KNa2Au3SbAs in R3m by SG4 → bulk elastic modulus 32 GPa
ordered Sn₀.₂₅Ge₀.₁₂₅Si₀.₆₂₅ in Cmm2, orthorhombic by HSE → bulk elastic modulus 77 GPa
RuCuZn₂ in Fm-3m, cubic by PET-MAD-S 1.6 (machine-learned potential) → bulk elastic modulus 160 GPa
Nb10FeRe in I4/mmm by MACE-MPA-0 (machine-learned potential) → bulk elastic modulus 203 GPa
BeCd₂Se₃ in P3m1, trigonal by PET-OMAD-S (machine-learned potential) → bulk elastic modulus 56 GPa
Rb2MgGeO4 in I-4 by DFT-LDA → bulk elastic modulus 68 GPa
LaIr₂B₂N in I4/mmm, tetragonal by GGA-PBEsol → bulk elastic modulus 246 GPa
Rb2LuScS4 in P-3m1 by GGA-PBEsol → bulk elastic modulus 50 GPa
CuGeSbTe in R3m by SevenNet-0 (machine-learned potential) → bulk elastic modulus 47 GPa
TiCuAl in Imma by EAM (force field) → bulk elastic modulus 91 GPa
CoPd₅ in Cmmm, orthorhombic by GGA-PBEsol → bulk elastic modulus 205 GPa
Mg₄IrRhSn₂ in P-6m2, hexagonal by GGA-PBEsol → bulk elastic modulus 96 GPa
RbSnAlF₆ in P1, triclinic by PET-MAD-S 1.6+D3(BJ) (machine-learned potential) (remark: doubtful) → bulk elastic modulus 26 GPa
ordered Zn₀.₅Hg₀.₅Se₀.₅Te₀.₅ in P3m1, trigonal by GGA-PBEsol → bulk elastic modulus 49 GPa
Mg₂GeO₄ in Imma, orthorhombic by rigid-ion Morse (force field) → bulk elastic modulus 162 GPa; vs measured: Mg2GeO4 (Pnma): bulk modulus = 124.6 GPa (powder, synchrotron XRD in a diamond-anvil cell)
PdSb2 in Pnnm by WC → bulk elastic modulus 99 GPa
Zr₄GaSnN₂ in P-6m2, hexagonal by GGA-PBEsol → bulk elastic modulus 156 GPa
Sn₂Pb₃S₂Te₃ in Cm, monoclinic by GGA-PBEsol → bulk elastic modulus 50 GPa
Cu₆Ga₂N in Fm-3m, cubic by GGA-PBEsol → bulk elastic modulus 144 GPa
PdAuIn2 in P4/mmm by GGA-PBEsol → bulk elastic modulus 114 GPa
Ti₂CoAl₃ in P4/mmm, tetragonal by HISS → bulk elastic modulus 143 GPa
Zr3BN in R32 by SevenNet-0 (machine-learned potential) → bulk elastic modulus 146 GPa
Zr₂CuPdAl₂ in C2/m, monoclinic by SevenNet-0 (machine-learned potential) → bulk elastic modulus 125 GPa
LiMgCuSn in F-43m, cubic by GGA-PBEsol → bulk elastic modulus 64 GPa